Calculated properties

We ran MACE-MPA-0 (machine-learned potential) on MoTe2 [Pnnm] and found that its volume per atom is 23.5 Å³ per atom. As measured, MoTe2 (P63/mmc) has a volume of 24.96 Å³/atom (diffraction). We ran DFT (PBEsol) on orthorhombic SrPbHf₂S₄O₂ [Imm2] and found that its S–neighbour distance averaged over the 2 closest atoms is 2.535 Å. We ran SevenNet-l3i5 (machine-learned potential) on LaNiGa3 [I-4m2] and found that its heat of formation is -0.56 eV per atom. We ran DFT-LDA on cubic Rb₂HgTe [Fm-3m] (at the lattice parameters of K₂HgTe) and found that its computed direct band gap is 1.900 eV. We ran DFT-LDA on rhombohedral antimony (biaxially strained by -0.5% in the (11-20) plane) and found that its computed electronic band gap is 0.00 eV. In experiments on unstrained Sb (amorphous), the band gap is 0.1 eV. We ran MACE-MPA-0 (machine-learned potential) on rhombohedral SrCu₂Sn [R-3m] and found that its volume per atom is 23.7 Å³ per atom. We ran HSE06 hybrid DFT on wurtzite GaN [P63mc] (-2% biaxial strain in the (10-10) plane) and found that its computed direct band gap is 3.346 eV. As measured, unstrained GaN (wurtzite, P63mc) has a band gap of 3.5 eV. We ran BEEF-vdW on orthorhombic La₂NiCu₃ [Pmm2] and found that its N(E) within ~0.2 eV of EF is 0.743 states/eV per atom. We ran r2SCAN+rVV10 on AgVO3 [R-3] (remark: doubtful: it includes the strain energy of another functional's geometry) and found that its heat of formation is -1.87 eV per atom. We ran HSE06 hybrid DFT on hexagonal YSH [P-6m2] (biaxially strained by +0.8% in the (11-20) plane) and found that its computed electronic band gap is 2.60 eV. When gamma′-TaCo₃ (biaxially strained by +1.6% in the (111) plane) is calculated with HSE06 hybrid DFT, the computed electronic band gap is 0.00 eV. When rhombohedral Sc₂Cd₂C [R-3m] is calculated with DFT (PBEsol), the heat of formation is -0.39 eV per atom.